Computed values

compound	symmetry	system	functional	remark	result	experiment
Ga4BP5	R3m	(11-20) surface, 7.4 Å film	HSE	-	CBM depth below vacuum 4.07 eV	-
epsilon-InSe	-	Zr incorporated on the In sublattice (Zr_In) (site 1 of 2), 1 in 16	HSE06+D3(BJ)	doubtful: the moment doesn't fit the electron count, so bands are partly filled on this k-mesh	computed maximum bandgap in the neighbourhood of the Fermi energy 0.826 eV; computed ε(lowest unoccupied) − ε(highest occupied) 0.000 eV; total magnetic moment per cell 0.500 μB; maximum local spin moment 0.274 μB	undoped InSe (P-6m2): band gap 1.31 eV (4 K, near-band-edge photoluminescence peak)
ZrBaN₂(100) surface	No. 129	6.2 Å film	LDA	-	ionization potential (IP) 3.00 eV	-
PdRuTi₄	No. 123	-	OFR2	-	computed band gap 0.00 eV	-